| crystal | symmetry | case | functional | volume [Å³/atom] | experiment |
|---|---|---|---|---|---|
| Sb2SSeTe | P21/m | (010) plane strained biaxially by +1% | HSE06+D3(BJ) | 27.2 | - |
| Pb5SnS5Te | P3m1 | - | TM | 27.4 | - |
| 8H-carborundum | P63mc | (0001) plane strained biaxially by +0.5% | PBEsol | 10.4 | unstrained SiC (8-layer polytype, P63mc): volume = 10.34 Å³/atom (diffraction) |
| CuGeF6 | P-1 | (001) plane strained biaxially by -1% | PBEsol | 11.9 | - |
| Mg3CdSe4 | P-4m2 | - | HSE06 | 27.0 | - |
| Au2InSn2Sb | P-4m2 | - | r2SCAN | 25.3 | - |
| K3Na6As2P | Immm | (010) plane strained biaxially by +1.5% | r2SCAN | 24.6 | - |
| K3ScCl6 | R-3 | - | PBEsol | 29.8 | - |
| Ca3SnSe4 | P4/mmm | - | AM05 | 26.0 | - |
| L-Mg2NF | - | - | MS0 | 10.9 | volume = 11.00 Å³/atom (diffraction) |
| Sn2Ge3Se6 | C2 | - | r2SCAN | 25.5 | - |
| BaMg2Si2 | I4/mmm | - | SCAN+rVV10 | 23.5 | volume = 23.98 Å³/atom (diffraction) |